First-principles data

At the HSE06 hybrid DFT level, a neutral O vacancy (site 3 of 8) in Mg3CdZn4O8 in P3m1 (48-atom cell) shows a calculated widest gap near the Fermi level of 2.155 eV and a calculated gap between filled and empty levels of 2.155 eV. According to LC-ωPBE, a Bi-on-As substitution (site 2 of 3) in orthorhombic Ga8PAs5Sb2 in Pmm2 (1/10 substitution) has a calculated widest gap near the Fermi level of 5.044 eV and a calculated gap between filled and empty levels of 5.044 eV. At the r2SCAN meta-GGA level, a neutral C-on-Si antisite (site 1 of 3) in TiSi5C6 in R3 (48-atom cell) shows a calculated widest gap near the Fermi level of 1.948 eV and a calculated gap between filled and empty levels of 1.948 eV. According to HSE06 hybrid DFT, Cl substituting for Br (site 2 of 2) in Ca4PAsBr2 in P2/m (1 in 8) has a calculated widest gap near the Fermi level of 2.207 eV and a calculated gap between filled and empty levels of 2.207 eV. According to HSE06 hybrid DFT, the neutral Ga vacancy (site 4 of 4) in monoclinic Ga4AlAsSb4 in Cm (30-atom supercell) has a calculated widest gap near the Fermi level of 0.633 eV and a calculated gap between filled and empty levels of 0.000 eV. At the PBE0 level, zircon ScVO4 shows a calculated widest gap near the Fermi level of 4.924 eV and a calculated gap between filled and empty levels of 4.924 eV. Experimentally, it has an optical gap of 3.49 eV (77 K, lowest band of the luminescence excitation spectrum). According to HISS, a 2D sheet of Hf3PtS8 has a calculated widest gap near the Fermi level of 2.358 eV and a calculated gap between filled and empty levels of 2.358 eV. According to RS-DDH, a neutral In vacancy in CuInHf2O6 in R3 (40-atom cell) has a calculated widest gap near the Fermi level of 1.867 eV, a calculated gap between filled and empty levels of 1.165 eV, a net spin moment of the cell of 3 μB and a largest spin moment on one atom of 0.747 μB.